{"formula": "LaPdGaSn", "sg": "R3m", "xc": "HISS", "theoretical band gap [eV]": 0.0}
{"formula": "GeBiTe3", "sg": "R-3", "xc": "DD-r2SCANH", "theoretical band gap [eV]": 0.9}
{"formula": "NaSbO2", "sg": "C2/c", "xc": "hybrid DFT (HSE06)", "theoretical band gap [eV]": 2.5}
{"formula": "rhodium vanadate (RhVO₄)", "sg": "I4₁md", "case": "using the RhTaO₄ cell parameters", "xc": "PBEsol+DMFT", "theoretical band gap [eV]": 0.8}
{"formula": "BaAl₂SiSe₆", "sg": "P1", "xc": "evGW0@r2SCAN", "theoretical band gap [eV]": 3.8}
{"formula": "cuprite (copper(I) oxide)", "case": "ε_biax = -1.5% in the (111) plane", "xc": "RS-DDH", "theoretical band gap [eV]": 1.5, "experiment": "unstrained Cu2O (cuprite, Pn-3m): band gap 2.17 eV (single crystal, 1.2 K, optical absorption)"}
{"formula": "GaAl2N2P", "sg": "Cm", "case": "-1.2% biaxial strain in the (100) plane", "xc": "B3LYP", "theoretical band gap [eV]": 1.5}
{"formula": "ZrWMo₂Si₈", "sg": "P4/mmm", "xc": "DFT (r2SCAN)", "theoretical band gap [eV]": 0.0}
{"formula": "InAsS3", "sg": "C2/m", "case": "on the lattice of InSbS3", "xc": "sX-LDA", "theoretical band gap [eV]": 1.3}
{"formula": "elpasolite K₂NaInF₆", "xc": "DD-PBE0", "theoretical band gap [eV]": 11.4}
{"formula": "ruthenium diselenide (RuSe₂)", "sg": "P4₂/mnm", "xc": "hybrid DFT (HSE06)", "theoretical band gap [eV]": 0.0, "experiment": "RuSe2 (Pa-3): band gap 0.76 eV (single crystal, optical absorption)"}
{"formula": "Ti₂NbSi₂", "sg": "P4/mbm", "case": "+3% uniaxial deformation along [110]", "xc": "hybrid DFT (HSE06)", "theoretical band gap [eV]": 0.0}
{"formula": "vacancy-ordered double perovskite Cs2TeBr6", "sg": "Fm-3m", "case": "on the lattice of Cs2TeCl6", "xc": "DD-r2SCANH", "theoretical band gap [eV]": 3.2, "experiment": "unstrained Cs2TeBr6 (Fm-3m): optical gap 1.9 eV (powder, absorption edge)"}
{"formula": "LiAg₂SbS₄", "sg": "I4̄", "case": "+0.5% uniaxial deformation along [110]", "xc": "hybrid DFT (HSE06)", "theoretical band gap [eV]": 2.0}
{"formula": "RbBe₂F₅", "sg": "C2", "case": "shear strain of +1.5% between the [010] and [100] directions", "xc": "PBEsol0", "theoretical band gap [eV]": 10.3}
{"formula": "SrSnV₂O₈", "sg": "P3̄m1", "case": "ε_biax = -1.5% in the (112̄0) plane", "xc": "DFT (LDA)", "theoretical band gap [eV]": 3.2}